Computed values

With HSE06@PBE, we obtain for a 2D sheet of MoSTe (space group P-3m1, #164) (N = 2 layers) a calculated band gap of 1.34 eV.
Calculations on h-tungsten trioxide (space group P6/mmm, #191) with PBE0 yield a calculated band gap of 2.44 eV. As measured, WO3 (hexagonal, P6/mmm) has a band gap of 2.74 eV (nanostructure, UV-vis diffuse reflectance).
Calculations on AuGaTe2(11-20) surface (space group P3m1, #156) (d_slab = 8.8 Å) with optB88-vdW yield a calculated band gap of 0.84 eV.
Calculations on FeMnSSe(11-20) surface (space group R3m, #160) (d_slab = 3.5 Å) with GGA-PBEsol yield a calculated band gap of 0.00 eV.
With PBE0@PBE, we obtain for a sheet of Ga2TeSe (space group R3m) (2 layers) a calculated band gap of 2.25 eV. Experimentally, GaTe0.5Se0.5 (alloy, monoclinic, C2/m) has a band gap of 1.8 eV (nanostructure, photoluminescence).
With HSE06, we obtain for TiSi3C4(11-20) surface (space group P3m1, #156) (d_slab = 6.3 Å) a calculated band gap of 1.95 eV.
Calculations on chalcopyrite silver gallium sulfide with rSCAN yield a calculated band gap of 1.54 eV. Measurements on it find a band gap of 2.6 eV (chalcopyrite, direct, approximate).
Calculations on a 2D sheet of ZrSn2S3Se3 (space group Cm, #8) (N = 2 layers) with LDA yield a calculated band gap of 0.18 eV.